Pt2Al3 (P-3m1): calculated and measured properties

Melting point: calculated: r2SCAN 1804 K | lab: 1800 K (thermal analysis); 1521 °C, or 1794 K (congruent)